DFT results

tungsten iridium oxide (WIrO₄) (P2₁/c, no. 14); DFT (r2SCAN); electronic DOS in a window of about ±0.4 eV centered on the Fermi energy: 0.382 states/eV per atom
rutile tin dioxide (P4₂/mnm, no. 136), ε_biaxial = +3%, strain plane (001); HSE06@PBE; theoretical widest band gap in the vicinity of the Fermi level: 2.729 eV; theoretical electronic gap between occupied and empty levels: 2.729 eV [observed: unstrained SnO2 (rutile, P42/mnm): band gap = 3.8 eV (powder, UV-vis-NIR diffuse reflectance)]
tantalum germanide (Ta₅Ge₃) (I4/mcm, no. 140); LAK; electronic DOS in a window of about ±0.4 eV centered on the Fermi energy: 0.337 states/eV per atom
yttrium lithium silicide (YLiSi) (P6̄2m, no. 189), (101̄0) face, thickness t = 6.0 Å; DFT-PBEsol; γ_surf: 1.46 J/m^2
ordered Sc₀.₇₅In₀.₂₅N (P4/mmm, no. 123), O_N center (next to 1 In and 5 Sc), 1 out of 16; DFT (r2SCAN); cell parameter a: 3.203 Å; length of lattice vector c: 9.118 Å; mean dopant-site bond length (CN = 6): 2.314 Å; ΔV_atom/V_atom: -0.193 %
θ-tantalum nitride (P6̄m2, no. 187), neutral V_N center, 36-atom host supercell; DFT-PBEsol; electronic DOS in a window of about ±0.4 eV centered on the Fermi energy: 0.215 states/eV per atom
ordered CdS₀.₅Te₀.₅ (P3m1, no. 156); DFT-PBE (remark: doubtful: it includes the strain energy of another functional's geometry); ΔH_f: -0.48 eV per atom
3C-silicon carbide, P_C center, 1 out of 27; DFT-PBEsol; cell parameter a: 4.389 Å; mean dopant-site bond length (CN = 4): 2.146 Å; ΔV_atom/V_atom: 2.043 %
Li₃LaCSe (P3m1, no. 156); SevenNet-0 (machine-learned potential); modulus of rigidity (Hill average): 36.19 GPa; E_Hill: 89.52 GPa; stiffness matrix element C11: 118.2 GPa; stiffness matrix element C12: 45.10 GPa; stiffness matrix element C13: 19.89 GPa; stiffness matrix element C33: 108.1 GPa
cadmium zinc tin oxide (CdZnSnO₄) (Pmc2₁, no. 26), N_O center (site 1 of 4), 12.5% N doping; LDA+U; maximum local spin moment: 0.758 Bohr magnetons
TiTaAgAl₃ intermetallic (Amm2, no. 38), (010) face, thickness t = 6.0 Å; DFT-PBE; E_vac − E_F: 4.18 eV
In₄AlP₃Sb₂ (R3m, no. 160); PET-MAD-S 1.6+D3(BJ) (machine-learned potential); stiffness matrix element C44: 22.79 GPa
ordered GaTe₀.₅Se₀.₅ (P3m1, no. 156), freestanding sheet, thickness of 2 layers; PBE+D3(BJ) (remark: doubtful); EA: 3.89 eV
CoCu₃Al₂ intermetallic (R3̄m, no. 166), (112̄0) face, thickness t = 3.9 Å; DFT-PBE; theoretical energy gap: 0.00 eV
CoPtCu (P3m1), (11-20) surface, 5.3 Å film; DFT-PBEsol; electronic DOS in a window of about ±0.2 eV centered on the Fermi energy: 1.078 states/eV per atom; degree of spin polarisation around E_F: -62.09 %; maximum local spin moment: 1.927 Bohr magnetons
Li₄Au₂GaPb intermetallic (R3m, no. 160), Sn_Pb center, 1 out of 4; PBE+D3; electronic DOS in a window of about ±0.4 eV centered on the Fermi energy: 0.267 states/eV per atom
rubidium bismuth oxide (RbBiO₃) (Pm3̄m, no. 221); DFT (r2SCAN); electronic DOS in a window of about ±0.4 eV centered on the Fermi energy: 0.262 states/eV per atom
MgSiO₃ (magnesium metasilicate) (C2/m, no. 12), (100) face, thickness t = 15.5 Å; DFT-PBEsol; valence band maximum below the vacuum level: 6.56 eV
Bi₂Sb₂Se₃Te₃ (C2/m, no. 12), freestanding sheet, 1 monolayer; PBE+D3; energy of cleavage: 0.43 J/m^2
cadmium tin oxide (Cd₂Sn₃O₈) (C2/m, no. 12), neutral Cd_Sn center (site 2 of 2), 26-atom host supercell; DFT-PBE; average nearest-neighbor outward relaxation at the defect site: 0.111 Å; max. displacement of host atoms: 0.132 Å
InGaPAs (P3m1), (11-20) surface, 4.1 Å film; DFT-PBE; valence band maximum below the vacuum level: 5.53 eV
La2BiAlO6 (R-3); DFT-PBE; cell parameter a: 5.958 Å; length of lattice vector c: 13.81 Å; ρ_calc: 7.156 g/cm³; ⟨d_NN⟩: 2.084 Å; average distance from La to its 6 nearest neighbors: 2.504 Å
Mg6SiSn2 (Immm); PET-OMat-S (machine-learned potential); volume: 24.6 A^3/atom
ordered Ge₀.₅Si₀.₅O₂ (Cmmm, no. 65); DFT-PBEsol; theoretical minimum direct energy gap: 3.058 eV